DFT results

When O'3-NaNiO₂ is calculated with HSE, the position of the strongest Raman peak (HSE06) is 607 cm^-1, the HSE06 differential Raman cross section per unit volume of the most intense peak above 50 cm⁻¹ is 562.3 10⁻⁹ per cm and steradian, the HSE06 Raman efficiency summed over all non-longitudinal modes above 50 cm⁻¹ is 673.3 10⁻⁹ per cm and steradian, the strongest-peak-to-total Raman area ratio A_peak/A_total (HSE06) is 84 % and the maximum phonon frequency ω_max at Γ (HSE06, no NAC) is 638 cm^-1. When LiBe₂AlGe₄S₈Cl₈ (space group Cc) (temperature: 300) is calculated with Boltzmann equation in r2SCAN, the mean relative phonon linewidth at 300 K (BTE, r2SCAN) is 2.40 % and the fractional contribution of intermode tunnelling to κph at T = 300 K from the phonon Boltzmann equation in r2SCAN is 28.00 %. We ran Boltzmann equation in r2SCAN on Zn2Sb3As (space group P21/c) (temperature: 300) and found that its isotropic average of the lattice thermal conductivity tensor at 300 K (Boltzmann transport, r2SCAN meta-GGA) is 5.66 W/(m K), its lattice contribution to the thermal conductivity along the least conducting axis at 300 K, calculated by solving the BTE with the r²SCAN functional is 4.49 W/(m K), its κL anisotropy (max/min) at 300 K from the r²SCAN phonon BTE is 1.65, its mean relative phonon linewidth at 300 K (BTE, r2SCAN) is 1.16 % and its fractional contribution of intermode tunnelling to κph at T = 300 K from the phonon Boltzmann equation in r2SCAN is 2.29 %. When ordered PbSe₀.₅S₀.₅ (space group R3̄m) (temperature: 300) is calculated with Boltzmann equation in r2SCAN, the mean relative phonon linewidth at 300 K (BTE, r2SCAN) is 11.29 %. We ran r²SCAN on V₃B₇ (space group P6/m) and found that its crystal density is 4.73 g/cm^3, its formation energy with respect to competing phases is 26 meV/atom, its atomization energy per atom is 6.41 eV/atom and its total DOS at the Fermi energy is 0.27 per eV per atom. We ran r2SCAN+rVV10 on Sc4Pd (space group I4/mmm) and found that its transport spin polarisation Pt (negative for minority spin) is 0.00 %, its RMS Fermi velocity vF,rms is 3.07 10⁵ m/s, its lowest plasma frequency ωp along any direction is 1.15 eV, its resistivity–MFP product is 23.0 10⁻¹⁶ Ω m², its resistivity times electron mean free path along the axis where the product is smallest is 16.6 10⁻¹⁶ Ω m² and its (ρλ)_max (worst axis) is 102.3 10⁻¹⁶ Ω m². We ran r²SCAN on LiCr₂Te₄ (space group C2/m) and found that its formation energy is -0.6 eV/atom. We ran HSE on Th₂CdP₂O₂ (space group P4̄m2) and found that its calculated Eg is 0.9 eV. We ran HSE06 with spin-orbit coupling where it matters, averaged at 300 K, over all directions on Cd₇Ga₃Sb₃S₇ (space group Pmm2) (carriers: holes) and found that its average effective mass of holes with the HSE06 hybrid functional is 0.23 m_0. When CdGeTe₂ (space group P3m1) is calculated with r2SCAN+rVV10, the calculated smallest direct band-gap energy Eg,dir is 1.49 eV. We ran r2SCAN+rVV10 on a (011̄5)-oriented ordered Ga₀.₅Al₀.₅Sb surface (space group R3m) (remark: may be polar) and found that its surface energy is 0.9 J m-2. When c-BAs (carriers: electrons) is calculated with a model fitted to full electron-phonon transport (PBEsol, on bands fitted to HSE06's, with spin-orbit coupling), the optimized power factor S²σ for electron doping (directional mean, model calibrated on full matrix elements) is 180 μW/(cm K²). When Cs₂SrCdBiAs (space group Pmc2₁) is calculated with PBE0, the formation energy is -0.6 eV/atom. We ran r²SCAN on Tm₁₉S₂₄ (space group C2/m) (remark: 4f moments left out) and found that its magnetic moment is 0.0 Bohr magnetons per atom. When BaZnH(BO3) (space group P-6) is calculated with HSE, the volume per atom is 13 Å^3/atom. In the lab, SrFe2O4 (P21/c) shows a volume of 14.32 Å³/atom (diffraction). When SrFe₂O₄ (space group Pnma) is calculated with r²SCAN, the volume per atom is 11 Å^3/atom.